Fe<sub>3</sub>CoNi<sub>2</sub> [P4/mmm], Ru-on-Fe substitution (next to 4 Fe and 8 Ni), biaxial ε<sub>∥</sub> = +1% on (001), 16.7% Ru
functional: PBEsol
N(E) within ~0.4 eV of E<sub>F</sub>: 1.213 states/eV per atom
spin polarisation near the Fermi level: -20.44 %
total spin magnetic moment of the cell: 18.6 μ_B
largest single-site spin moment (m<sub>max</sub>): 2.645 μ_B

Ge3SnSi2N8 [Pm]
functional: optB86b-vdW
remark: doubtful
hole effective mass (harmonic mean over directions): 1.832 mₑ

CrN [I4/mmm], neutral Cr vacancy, 32-atom cell
functional: PBEsol
N(E) within ~0.4 eV of E<sub>F</sub>: 0.714 states/eV per atom
spin polarisation near the Fermi level: 6.45 %
total spin magnetic moment of the cell: 1.403 μ_B
largest single-site spin moment (m<sub>max</sub>): 2.080 μ_B

alpha-Ga2O3 [R-3c], (0001) surface, 6.8 Å film
functional: PBE
theoretical E<sub>gap</sub>: 2.84 eV
experiment: bulk Ga2O3 (α, corundum, R-3c): band gap = 5.1 eV

praseodymium sesquioxide [P-3m1], (0001)-oriented surface, 5.9 Å thick film
functional: PBEsol
remark: doubtful
γ<sub>surf</sub>: 0.92 J/m²

Al<sub>3</sub>As<sub>2</sub>P [Cmc2<sub>1</sub>]
functional: SevenNet-l3i5 (machine-learned potential)
VRH shear modulus G: 34.09 GPa
E<sub>VRH</sub>: 88.59 GPa
highest zone-center phonon frequency of the computed cell: 406.5 1/cm
mixing energy relative to AlP and AlAs in the P63mc structure: -1.877 meV/atom

LaIrSi<sub>3</sub> [I4mm]
functional: PBEsol
cell parameter a: 4.256 Å
c-axis lattice parameter: 9.812 Å
experiment: a = 4.282, c = 9.838 Å (diffraction)

chalcopyrite AIS [I-42d], (110)-oriented surface, 4.2 Å thick film
functional: PET-OMAD-S (machine-learned potential)
γ<sub>surf</sub>: 0.34 J/m²

B1 zirconium mononitride, neutral Zr monovacancy, supercell size: 32 atoms
functional: LDA
N(E) within ~0.4 eV of E<sub>F</sub>: 0.324 states/eV per atom

2H-SiC [P63mc]
functional: RPBE
theoretical width of the largest electronic gap close to E<sub>F</sub>: 2.358 eV
theoretical E<sub>gap</sub> (HOMO-LUMO): 2.358 eV
experiment: band gap = 3.3 eV (2H)

hexagonal GeSb2Te4 [R-3m], (10-11) surface, 7.5 Å film
functional: PBE
N(E) within ~0.2 eV of E<sub>F</sub>: 0.635 states/eV per atom

BiSbSeTe<sub>2</sub> [C2/m], 2D sheet, N = 3 layers
functional: HSE06@PBE
IP: 4.91 eV

aluminium monoxycarbide [R3m], (11-20)-oriented surface, 6.5 Å thick film
functional: PBEsol
IP: 5.01 eV

Zr<sub>4</sub>N<sub>4</sub>Cl<sub>3</sub>Br, 2D sheet
functional: r²SCAN+D3(BJ)-ATM
hole effective mass (harmonic mean over directions): 0.499 mₑ

La3Sc [Imm2]
functional: PET-OMat-S (machine-learned potential)
volume: 34.2 Å³/atom

GeBi2S2Te2 [R3m], sheet, 2 layers
functional: r²SCAN+rVV10
remark: doubtful
IP: 5.20 eV

Ni3Sn4 [C2/m], (001) surface, 9.9 Å film
functional: MACE-MPA-0 (machine-learned potential)
γ<sub>surf</sub>: 0.84 J/m²

LiCaMg3B3N6 [R-3m]
functional: r2SCAN
average high-frequency dielectric constant: 4.282
n<sub>∞</sub> (orientational average): 2.069
Δn (n<sub>e</sub> − n<sub>o</sub>): 0.095

MnNbC<sub>2</sub> [P6<sub>3</sub>/mmc], (10-10)-oriented surface, 4.9 Å thick film
functional: r2SCAN
remark: doubtful
N(E) within ~0.2 eV of E<sub>F</sub>: 0.590 states/eV per atom

BaSr<sub>2</sub>TiSn<sub>2</sub>O<sub>9</sub> [P-3m1]
functional: PBE
remark: doubtful: the cell and its end members may not have kept one structure
mixing energy relative to BaSr<sub>2</sub>Ti<sub>3</sub>O<sub>9</sub> and BaSr<sub>2</sub>Sn<sub>3</sub>O<sub>9</sub> in the P-3m1 structure: -2.625 meV/atom

germanium(II) oxide [P4/nmm], 2D sheet, N = 2 layers
functional: GLLB-SC
theoretical E<sub>g</sub>^dir: 3.171 eV

SiSn [P-6m2], (0001)-oriented surface, 13.9 Å slab, dangling bonds saturated with H
functional: SCAN
E<sub>vac</sub> − E<sub>CBM</sub>: 4.03 eV

MgBi [P-6m2], (11-20)-oriented surface, 9.1 Å thick film
functional: PBEsol
workfunction: 3.71 eV

NbMoSe<sub>4</sub> [Pmma], 2D sheet, N = 3 layers
functional: LDA
workfunction: 5.93 eV